According to rigid-ion Morse (force field), ordered MgSn0.5Ge0.5O3 (Cm) (1/1 superlattice) has a bulk modulus of 125 GPa.
According to DFT (LDA), PtAu (P-6m2) has a formation energy of 0.05 eV/atom.
At the DFT (PBEsol) level, ordered Ti0.5Zr0.5N (P-6m2) shows a density of 6.562 g/cm³, a mean distance to the nearest neighbour of 2.176 Å, a lattice constant a of 3.048 Å, a lattice constant c of 5.255 Å and a mean distance from Ti to its 6 nearest neighbours of 2.156 Å.
According to DFT (r2SCAN), SnMgSi2N4 (Cm) has a density of 4.423 g/cm³, a mean distance to the nearest neighbour of 1.831 Å, a lattice constant a of 8.622 Å, a lattice constant b of 5.414 Å, a lattice constant c of 4.911 Å and a β of the conventional cell of 123.3 °.
At the DFT (PBEsol) level, Li2AgBi (F-43m) shows a density of states within about 0.4 eV of the Fermi level of 0.100 states/eV per atom.
At the vdW-DF-cx level, TaNbC (P3m1) shows a calculated band gap of 0.00 eV.
At the CHGNet 0.3.0 (machine-learned potential) level, wurtzite HgS shows a volume of 27.0 Å³/atom. As measured, HgS (F-43m) has a volume of 25.05 Å³/atom (diffraction).
According to DFT (r2SCAN), a 2D form of NbS2 has a density of states within about 0.2 eV of the Fermi level of 0.854 states/eV per atom.
At the DFT (PBEsol) level, EuSrAg2As2 (P-3m1) shows a magnetic moment of 1.17 μB/atom.
According to PET-MAD-S 1.6 (machine-learned potential), ordered Cd0.75Zn0.25S0.5Te0.5 (Pm) has a formation energy of -0.69 eV/atom.
At the HSE06@PBE level, a sheet of MoSeTe (two layers, parallel, Te over Se) shows a calculated band gap of 1.24 eV.
According to DFT (PBEsol), rutile VO2 has a volume of 9.6 Å³/atom. As measured, it has a volume of 9.77 Å³/atom (diffraction).
According to DFT (LDA), a 2D form of HfSe2 (two monolayers stacked with a 180° twist, selenium over hollow sites) has a calculated band gap of 0.43 eV.
At the revPBE+D3(BJ) level, a 2D form of InS (two monolayers in the same orientation, sulfur above indium) shows a binding energy of the two layers of 0.449 J/m².
According to DFT (LDA), rock-salt HfC (Fm-3m) has a calculated band gap of 0.00 eV.
According to PBE+D3(BJ), a sheet of HfSTe (two layers, parallel, Te over Hf) has a calculated band gap of 0.00 eV.